DFT results

Crystal, Space group, System, Method, Remark, Result, experiment
SrAl2HfO6, P4/mmm, -, r²SCAN+rVV10, -, hole mass (harmonic mean over directions) 1.736 m_e; shear modulus (Hill average) 151.2 GPa; Young's modulus (Hill average) 369.1 GPa; elastic constant C11 394.9 GPa; elastic constant C12 152.7 GPa, -
Ti2HfCN2, P3m1, -, WC, -, density of states within about 0.2 eV of the Fermi level 0.356 states/eV per atom, -
AgCuIn4, I422, +2% [001] uniaxial strain, r²SCAN+D3(BJ), doubtful, energy relative to the unstrained cell 1.255 meV/atom, -
galena (PbS), Fm-3m, (001) in-plane biaxial strain of -0.5%, PET-OMat-S (machine-learned potential), without LO-TO splitting, highest zone-center phonon frequency 53 cm⁻¹, "unstrained PbS (Fm-3m): highest zone-centre phonon = 65.04 cm⁻¹ (300 K, zone-centre TO phonon)"
Be2Zn3S4Se, R3m, "+2.4% uniaxial strain along [11-20], other dimensions held", DFT (PBEsol), -, "hole mass (harmonic mean over directions) 0.488 m_e; energy relative to the unstrained cell 3.900 meV/atom; uniaxial stress, positive in tension 3.067 GPa", -
Ga7P6As, Cm, -, DFT (PBE), doubtful: it includes the strain energy of another functional's geometry, formation energy -0.38 eV per atom, -
K4AgAuBi2, C2/m, "+1% biaxial strain in the (100) plane, other dimensions held", LAK, -, mean electron effective mass 0.21 electron masses, -
zincblende PbTe, -, -, r²SCAN+rVV10, -, energy relative to the rocksalt structure 317.9 meV/atom, -